intermetallic TaCu [Pm3̄m, No. 221] by EAM (force field) -> atomic volume 15 Å3/atom
CH₈AsN₃O₄ [P2₁/c, No. 14], pressure: 8 GPa by rVV10 -> atomic volume 8 Å3/atom; vs measured: CH8AsN3O4 (P21/c) at ambient pressure: volume 9.58 Å³/atom (295 K, diffraction)
copper silver sulfide [Ima2, No. 46] by vdW-DF-cx -> atomic volume 19 Å3/atom; vs measured: AgCuS (Pmc21): volume 17.63 Å³/atom (120 K, diffraction)
intermetallic Ta₅WCo₄ [P4/mmm, No. 123], pressure: 3 GPa by hybrid DFT (HSE06) -> atomic volume 14 Å3/atom
indium(III) antimonide [Cmcm, No. 63], (100) in-plane biaxial strain of +2% by DFT (LDA) -> atomic volume 28 Å3/atom; vs measured: unstrained InSb (F-43m): volume 34.12 Å³/atom (diffraction)
intermetallic Pt₂Ni₂AgRu₃ [I4mm, No. 107] by PET-OMat-S (machine-learned potential) -> atomic volume 14 Å3/atom
Sr2Au3ZnGa4 [P-4m2] by DFT (PBEsol) -> atomic volume 21 Å3/atom
MgY3Al2 [P4/mmm] by vdW-DF2 -> atomic volume 25 Å3/atom